Formula	Space group	Case	Theory	Remark	Result	measured
GeSi$_{2}$	Cm, No. 8	uniaxially strained by +0.75% along [001]	PET-OMat-S (machine-learned potential)	-	mean atomic volume 21 Å³ per atom	-
ordered Na$_{0.5}$Li$_{0.5}$NbO$_{3}$	R3, No. 146	(11-20) biaxial strain, ε = -1%	DFT (PBEsol)	-	electron effective mass 1.15 mₑ	-
RuCuAl$_{4}$	Cmmm, No. 65	(100) biaxial strain, ε = -1%	SevenNet-l3i5 (machine-learned potential)	-	energy difference ΔE with respect to the unstrained lattice 1.880 meV atom⁻¹; half-trace of the in-plane stress tensor (compression negative) -2.189 GPa	-
TaTi$_{3}$Si$_{4}$	Pmmm, No. 47	-	DFT (PBE)	-	distance from Ti to its farthest first-shell neighbor 2.926 Å	-
PtIrSi2	Pmn21	-	DFT (PBEsol)	-	crystallographic density D$_{x}$ 12.73 g/cm³; average nearest-neighbor distance 2.403 Å; length of lattice vector a 3.542 Å; unit-cell edge length b 5.424 Å; lattice parameter c 6.024 Å; average of the 10 shortest interatomic distances from the Ir site 2.641 Å	-
ordered Ge$_{0.4}$Si$_{0.6}$	R3m, No. 160	(0001) biaxial strain, ε = -2.4%	DFT (PBE)	-	length of lattice vector a 3.847 Å; lattice parameter c 48.72 Å; crystallographic density D$_{x}$ 3.662 g/cm³; average nearest-neighbor distance 2.374 Å; shortest Ge–neighbor distance in the first coordination shell 2.377 Å; distance from Ge to its farthest first-shell neighbor 2.474 Å	-
rhombohedral barium metatitanate	R3m, No. 160	uniaxially strained by -2% along [0001]	PET-OMat-S (machine-learned potential)	-	mean atomic volume 13 Å³ per atom	unstrained BaTiO3 (R3m): volume 12.84 Å³/atom (diffraction)
Ti$_{3}$AuC	Pm-3m, No. 221	-	DFT (PBE)	-	N(E) within ~0.2 eV of E$_{F}$ 0.532 states/eV per atom; Hill-averaged shear modulus G$_{H}$ 111.2 GPa; VRH-averaged elastic modulus E 274.2 GPa; single-crystal elastic constant C11 362.7 GPa; single-crystal elastic constant C12 75.29 GPa; single-crystal elastic constant C44 93.61 GPa	-
CaMgF$_{4}$	P4/mmm, No. 123	-	PET-OMat-S (machine-learned potential)	-	mean atomic volume 12 Å³ per atom	-
Ga3AlP2As2	I212121	-	GFN1-xTB (tight binding)	-	energy relative to the ordered Pmm2 structure -3.308 meV atom⁻¹	-
KMoS2	P-1	+1% uniaxial strain along [100]	HSE03	-	calculated smallest valence-to-conduction band gap at the same k-point 1.256 eV	-
TiSn$_{3}$S$_{7}$Se	P3m1, No. 156	uniaxially strained by -1.5% along [11-20]	rev-vdW-DF2	-	mean atomic volume 22 Å³ per atom	-
ordered W$_{0.5}$Mo$_{0.5}$O$_{3}$	Imma, No. 74	-	PBE0@PBE	-	calculated smallest valence-to-conduction band gap at the same k-point 2.400 eV	-
RbNbF$_{3}$	Pm-3m, No. 221	at 12 GPa	DFT (PBEsol)	-	N(E) within ~0.2 eV of E$_{F}$ 1.003 states/eV per atom	-
Al$_{3}$B$_{5}$N$_{4}$P$_{4}$	Cm, No. 8	-	DFT (PBE)	-	E$_{f}$ -0.3 eV atom⁻¹	-
CoNiAl$_{2}$	P4/mmm, No. 123	biaxially strained by -3.6% in the (110) plane, cell otherwise fixed	DFT (PBEsol)	-	N(E) within ~0.2 eV of E$_{F}$ 0.580 states/eV per atom; mean Fermi velocity ⟨v$_{F}$⟩ 4.219 10⁵ m/s; max. atomic spin moment m$_{s}$ 0.000 Bohr magnetons; energy difference ΔE with respect to the unstrained lattice 38.55 meV atom⁻¹; half-trace of the in-plane stress tensor (compression negative) -15.94 GPa	-
Ni4N	Pm-3m	-0.5% biaxial strain in the (110) plane	DFT (LDA)	-	calculated VBM–CBM gap 0.0 eV	-
Pb4C3Ge	P3m1	-	r²SCAN+rVV10	doubtful: it includes the strain energy of another functional's geometry	E$_{f}$ 1.2 eV atom⁻¹	-
Hf$_{2}$AlTiC$_{4}$	Pmmm, No. 47	uniaxially strained by +0.5% along [100]	DFT (LDA)	-	distance from Hf to its farthest first-shell neighbor 2.248 Å; strain averaged over the two transverse directions -0.122 %	-
GePtS2Se2	P3m1	-1.5% biaxial strain in the (0001) plane	PBE+D3(BJ)	-	out-of-plane strain normal to (0001) 2.253 %	-
monoclinic disodium carbonate	-	biaxially strained by +2.4% in the (001) plane, cell otherwise fixed	DFT (PBE)	-	average nearest-neighbor distance 1.706 Å; shortest Na–neighbor distance in the first coordination shell 2.386 Å; distance from Na to its farthest first-shell neighbor 2.786 Å	-
CaSnO$_{2}$S	P4/mmm, No. 123	at the lattice parameters of CaTiO$_{2}$S	MACE-MPA-0 (machine-learned potential)	-	Hill-averaged shear modulus G$_{H}$ 73.07 GPa; VRH-averaged elastic modulus E 195.2 GPa; single-crystal elastic constant C11 448.4 GPa; single-crystal elastic constant C12 185.7 GPa; single-crystal elastic constant C13 87.34 GPa; single-crystal elastic constant C33 263.9 GPa	-
Nb$_{3}$Te$_{4}$	P6$_{3}$/m, No. 176	uniaxially strained by -3% along [1-100]	DFT (r2SCAN)	-	mean atomic volume 26 Å³ per atom	unstrained Nb3Te4 (P63/m): volume 25.69 Å³/atom (diffraction)
CuSnO2	P4mm	-	PBE+D3(BJ)	-	mean atomic volume 15 Å³ per atom	-